Calculated properties

When Al₃As₅Ga₂ (space group Cm) ([100] axis strained uniaxially by -1.6%) is calculated with PBEsol, the volume is 22.6 Å³/atom.
When Cu2Ga2Al (space group P-3m1) is calculated with GAM, the volume is 15.6 Å³/atom.
We ran AM05 on CoRuScZr (space group P4mm) and found that its volume is 15.8 Å³/atom.
We ran r2SCAN on Ti2Cd (space group P63/mmc) and found that its volume is 18.5 Å³/atom. In the lab, Ti2Cd (I4/mmm) shows a volume of 18.36 Å³/atom (diffraction).
When AgGa₃Pd₂Sr₃Zn₃ (space group Cm) is calculated with PBEsol (remark: doubtful: it relaxed to a cell whose proportions differ from the given one's by over 8%), the volume is 22.6 Å³/atom.
We ran LAK on KNa2PO4 (space group I-42m) and found that its volume is 13.6 Å³/atom.
We ran PET-OMat-S (machine-learned potential) on Al5P3Sb2 (space group R3m) (-4.5% biaxial strain in the (10-10) plane) and found that its volume is 23.0 Å³/atom.
We ran r2SCAN+D3(BJ)+SOC on Al₃As₅In₂ (space group I-4m2) and found that its volume is 24.6 Å³/atom.